Computed values

Be2Zn2Te3Se [No. 6] | GGA-PBEsol | orientationally averaged electronic relative permittivity ε_r,∞: 7.869 | n_avg (long-wavelength limit, mean over directions): 2.805
RbCl2 [I4/mmm] | mBEEF | formation energy: -1.5 eV/atom
MoIrGeSi [No. 65] | GGA-PBEsol | cell volume per atom: 14 A^3/atom
Rb4GaI5 [No. 79] | MACE-MPA-0 (machine-learned potential) | K_0: 10 GPa
Fe3PtPd2 [No. 65] | HSE06 (remark: doubtful: it relaxed to a cell whose proportions differ from the given one's by over 8%) | calculated bandgap: 0.0 eV
ordered MnAl1.5In0.5 [No. 69] | r²SCAN | magnetic moment per atom: 0.7 μ_B/atom
Rb2PtSe2 [No. 71], on the lattice of Rb2PtS2 | r²SCAN | ⟨d_NN⟩: 2.820 Å | average Se-site bond length (2 nearest neighbors): 2.458 Å
GaAl2P2As [I-4m2], +3% biaxial strain in the (001) plane | HSE06 | calculated lowest direct band-gap energy E_dir: 2.026 eV
cubic zinc monoselenide, +1.5% uniaxial strain along [001] | GGA-PBEsol (remark: doubtful) | orientationally averaged electronic relative permittivity ε_r,∞: 7.454 | n_avg (long-wavelength limit, mean over directions): 2.730; vs expt.: unstrained ZnSe (F-43m): electronic permittivity 5.9, refractive index 2.4462 (polycrystal, at 2000 nm, 293 K)
TiZr2Zn3 [P4/mmm] | r²SCAN (remark: doubtful) | intrinsic resistivity at 300 K: 31 μΩ-cm
BaCd2N2 [P-3m1] | HSE06 | calculated bandgap: 0.8 eV
CsYIn2I6 [R3] | MACE-MPA-0 (machine-learned potential) | K_0: 7 GPa
Ca3Nb2O8 [No. 166] | LDA (remark: doubtful: it includes the strain energy of another functional's geometry) | formation energy: -3.2 eV/atom
Li2Pb2S3 [No. 12] | LC-ωPBE | Debye temperature from elastic constants: 221.9 K
Ti2VC2Si [P-6m2] | LDA | cell volume per atom: 11 A^3/atom
K2HgBrCl3 [No. 8] | GGA-PBEsol | Debye temperature from elastic constants: 154.9 K
solid hydrogen peroxide (HO) [P41212], +2.4% biaxial strain in the (110) plane | rVV10 (remark: without LO-TO splitting) | highest-frequency Γ mode without LO–TO splitting: 3209 cm-1
RuRh [I41/amd] | r²SCAN | density of states N(E) averaged over approximately E_F ± 0.2 eV: 1.183 states/eV per atom | Fermi-surface average of v_F: 5.109 10⁵ m/s | ħω_p (directional average): 8.702 eV | Drude plasma frequency for light polarized in the basal plane: 8.990 eV | Drude plasma energy ħω_p along the c axis: 8.095 eV | ρ_0λ averaged over transport directions: 4.080 10⁻¹⁶ Ω m²
2H-gallium monoarsenide | Tersoff (force field) | cell volume per atom: 23 A^3/atom; vs expt.: GaAs (F-43m): volume 22.59 Å³/atom (diffraction)
Ag2Bi2O2SSe [No. 99] | rVV10 (remark: without LO-TO splitting) | highest-frequency Γ mode without LO–TO splitting: 397 cm-1
KNaH4N2 [Pm] | GGA-PBEsol | calculated bandgap: 1.8 eV
ordered Ga0.4Al0.6P [No. 160], at 1 GPa | r²SCAN | static relative permittivity: 10
BiGa2Al3As6 [No. 156], on the lattice of InGa2Al3As6 | PBEsol+SOC (remark: doubtful: the gap is so narrow that the bands may be crossed or inverted) | calculated lowest direct band-gap energy E_dir: 0.392 eV
Cs2Sn2Cl5I [Amm2], +1% biaxial strain in the (001) plane | revTPSS | calculated bandgap: 1.5 eV